Simulation summary

## ordered InCl₀.₅Br₀.₅ [P4/mmm, tetragonal]
DFT-PBE results
min. optical phonon freq. at Γ (imag. as negative): -36.28 cm^-1

## CaZn6O7 [Imm2]
DFT (LDA) results
calculated E_gap: 1.16 eV

## GeBiSbTe₄, freestanding sheet, biaxial strain ε_∥ = +1%
DFT-PBE results
mean nearest-neighbor separation: 3.020 angstrom
vertical distance between the top and bottom atoms: 11.14 angstrom
shortest Bi–neighbor distance in the first coordination shell: 3.069 angstrom
d_max from Bi to its first coordination shell: 3.280 angstrom

## SrFCl [P4/nmm, tetragonal]
HSE06@PBE results
calculated minimum direct band gap: 7.278 eV

## Fe₂BiTiO₆ [R3, rhombohedral], uniaxial [0001] strain of -2.4%, laterally clamped
MACE-MPA-0 (machine-learned potential) results
strain-induced change in total energy: 3.551 meV atom⁻¹
σ_uniaxial (tensile > 0): -3.974 GPa

## Ni2Te2O9 [Fdd2]
PBE+U results
total magnetic moment per atom: 0.15 μB/atom

## hexagonal Ge₂Sb₂Te₅, P = 1.5 GPa
rev-vdW-DF2 results
ΔV/V_0: -3.459 %

## CoFeAs₂ [Pmn2₁, orthorhombic], biaxially strained by -1.2% in the (001) plane
DFT-PBEsol results
d_max from Fe to its first coordination shell: 2.900 angstrom
strain component in the direction normal to (001): 1.118 %

## MnZnSe2 [C2/m], +2% biaxial strain in the (001) plane, other dimensions held
DFT (LDA) results
max. atomic spin moment m_s: 4.491 Bohr magnetons

## HgVLu [Fmm2, orthorhombic], biaxially strained by -3% in the (010) plane
vdW-DF-cx results
total magnetic moment per atom: 0.00 μB/atom

## W₃Nb [P2/m, monoclinic]
DFT-PBE results
D(E) averaged from about 0.2 eV below to about 0.2 eV above E_F: 0.379 states/eV per atom
mean Fermi speed: 7.598 10⁵ m/s

## orthorhombic SnSe [Pnma, orthorhombic]
LDA (VWN) results
remark: doubtful: the k-points may have missed a band edge, or a crossing of bands
calculated E_gap: 0.50 eV
experiment: band gap 0.9 eV (Pnma, indirect)

## GaAl2PAs2 [P3m1], +0.75% biaxial strain in the (0001) plane
DFT-PBE results
strain component in the direction normal to (0001): -0.347 %

## SnMgN₂ [P3m1, trigonal]
HSE06+D3(BJ) results
calculated minimum direct band gap: 0.728 eV
experiment: SnMgN2 (alloy, Fm-3m): band gap 2.3 eV

## TiHfPb₂O₆ [P4mm, tetragonal]
SCAN results
remark: doubtful: it includes the strain energy of another functional's geometry
formation enthalpy: -2.73 eV per atom

## NiPt₅Ge₂Si₂ [Cm, monoclinic], biaxially strained by -1% in the (001) plane
DFT (LDA) results
d_max from Ni to its first coordination shell: 2.710 angstrom
strain component in the direction normal to (001): 1.001 %

## double perovskite MoZnSr₂O₆ [I4/m, tetragonal]
LDA (VWN) results
calculated minimum direct band gap: 2.453 eV

## FeCoS2 [R-3m]
WC results
D(E) averaged from about 0.2 eV below to about 0.2 eV above E_F: 0.946 states/eV per atom
mean Fermi speed: 1.926 10⁵ m/s
spin polarisation in the vicinity of the Fermi level: -59.02 %
max. atomic spin moment m_s: 2.904 Bohr magnetons

## Ba2TiPbO6 [P4/mmm], at 10 GPa
DFT-PBE results
ΔV/V_0: -6.449 %

## AlYO3 [P3m1]
MS2 results
hole conductivity effective mass (directional harmonic mean): 1.314 m₀

## MnCrB₄ [Pmmm, orthorhombic]
DFT-PBEsol results
remark: not the ground state
formation enthalpy: -0.34 eV per atom

## TaCrO₄ [Pmn2₁, orthorhombic], ferromagnetic (001) planes stacked antiferromagnetically
vdW-DF-C09 results
remark: doubtful: it includes the strain energy of another functional's geometry
energy relative to the FM-initialized state: -12.99 meV per Cr atom

## ordered In₀.₇₅Ga₀.₂₅P [P4̄3m, cubic], uniaxial [111] strain of -3%, laterally clamped
PBE+D4 results
calculated minimum direct band gap: 0.845 eV
experiment: In0.75Ga0.25P (P63mc): band gap 1.6 eV (nanostructure, 10 K, photoluminescence assigned to band-to-band emission)

## Sn₂CuCdO₆ [R3, rhombohedral]
DFT-PBE results
total magnetic moment per atom: 0.10 μB/atom

## WTiLi₂O₆ [R3, rhombohedral]
PET-OMAD-S (machine-learned potential) results
min. optical phonon freq. at Γ (imag. as negative): 158.1 cm^-1

## Ge3SiO8 [Immm], -2.4% uniaxial strain along [100]
rigid-ion Morse (force field) results
volume per atom: 9.1 A^3/atom

## PtNbS₄ [C2/m, monoclinic]
vdW-DF2 results
volume per atom: 22.2 A^3/atom

## SnSi₂CGe₂ [Cm, monoclinic]
DFT (r2SCAN) results
D(E) averaged from about 0.2 eV below to about 0.2 eV above E_F: 0.120 states/eV per atom

## Ga₇InSe₇S [P3m1, trigonal], sheared by +2.25% between the [11̄00] and [0001] axes
PBE+D3(BJ) results
calculated minimum direct band gap: 0.761 eV

## PdPt₃Fe₁₂ [I4/mmm, tetragonal], -1% [001] uniaxial strain
DFT-PBEsol results
D(E) averaged from about 0.4 eV below to about 0.4 eV above E_F: 1.182 states/eV per atom
spin polarisation in the vicinity of the Fermi level: -31.22 %
max. atomic spin moment m_s: 2.637 Bohr magnetons
strain-induced change in total energy: 0.203 meV atom⁻¹
σ_uniaxial (tensile > 0): -0.645 GPa

## W2TeO9 [Cmmm], -2.4% uniaxial strain along [100]
DFT-PBE results
remark: doubtful
hole conductivity effective mass (directional harmonic mean): 1.730 m₀

## HfZrC2O8 [I-4m2]
r2SCAN+rVV10 results
calculated minimum direct band gap: 5.193 eV